Calculated properties

Compound & Space group & Case & lab value & Functional & Remark & Result \\
\hline
La2NiRuO6 & P21/c & Sb substituting for Ni, 1 in 4 & - & DFT (PBEsol) & - & density of states within about 0.4 eV of the Fermi energy 0.433 states/eV per atom; spin polarisation of the electronic states near the Fermi level -52.62 %; total spin moment m_s of the cell 11 μ_B; highest spin magnetic moment among all atomic sites 1.454 μ_B \\
monoclinic Ga2Rb2As2O & No. 12 & - & - & r2SCAN meta-GGA & - & electron effective mass m* 0.28 mₑ \\
Mn3N2 & P4/mmm & Fe substituting for Mn (5-fold site), 1 in 24 & - & PBEsol+DMFT & - & maximum dynamically screened moment of a d shell in the paramagnetic state 4.218 μ_B; largest instantaneous d-electron local moment 4.320 μ_B \\
TaHf2SSe5 & - & isolated sheet & - & BEEF-vdW & doubtful & density of states within about 0.4 eV of the Fermi energy 0.398 states/eV per atom \\
monoclinic AuPd3Lu & No. 8 & - & - & PET-OMat-S (machine-learned potential) & - & enthalpy of formation -0.70 eV atom⁻¹ \\
tetragonal GaIr2Ca2Si & No. 99 & Y_Ca defect (8-fold site), site fraction 1/8 & - & AM05 & - & density of states within about 0.4 eV of the Fermi energy 0.450 states/eV per atom \\
triclinic Ti2WTa3C6 & No. 2 & neutral Ta_Ti defect, 24-site supercell, all Δμ = 0 relative to the elemental phases & - & PET-OMat-S (machine-learned potential) & - & E_form 0.74 eV \\
monoclinic Ga2In3P2Sb3 & No. 5 & Si_Ga defect, site fraction 1/6 & - & DFT (PBEsol) & - & computed energy gap between occupied and unoccupied states 0.000 eV \\
orthorhombic Ag2AuPt & No. 25 & Zn_Ag defect (next to 6 Ag, 4 Au and 2 Pt), site fraction 1/16 & - & r2SCAN meta-GGA & - & density of states within about 0.4 eV of the Fermi energy 0.340 states/eV per atom \\
rhombohedral TaHf2Se6 & No. 148 & isolated sheet, thickness of 3 layers & - & rVV10 & - & density of states within about 0.2 eV of the Fermi energy 0.437 states/eV per atom \\
monoclinic Pb3Zn2Pt6Sb & No. 6 & - & - & HSE06 hybrid DFT & - & enthalpy of formation -0.44 eV atom⁻¹ \\
Cu6InGa & P-6m2 & Li substituting for Cu (site 1 of 2), 1 in 36 & - & PET-OMat-S (machine-learned potential) & - & substitution energy E_sub -0.43 eV \\
monoclinic ZnTi8Sb2 (110) surface & No. 12 & slab thickness = 7.8 Å & - & DFT-LDA & - & WF 3.89 eV \\
monoclinic Nb2SrO6 & - & Se_O defect (site 5 of 6), site fraction 1/24 & undoped Nb2SrO6 (P21/c): band gap = 4.18 eV (powder, UV-vis diffuse reflectance absorption edge) & r2SCAN meta-GGA & - & computed max. energy gap near E_F 1.888 eV; computed energy gap between occupied and unoccupied states 1.888 eV \\
monoclinic WTiHfGe6 & No. 3 & neutral Ti_W defect, supercell of 36 atoms & - & MS0 & - & density of states within about 0.4 eV of the Fermi energy 0.316 states/eV per atom \\
hexagonal YFrO2 (11-20) surface & No. 194 & slab thickness = 8.9 Å & - & BEEF-vdW & doubtful: it includes the strain energy of another functional's geometry & specific surface energy 0.52 J/m² \\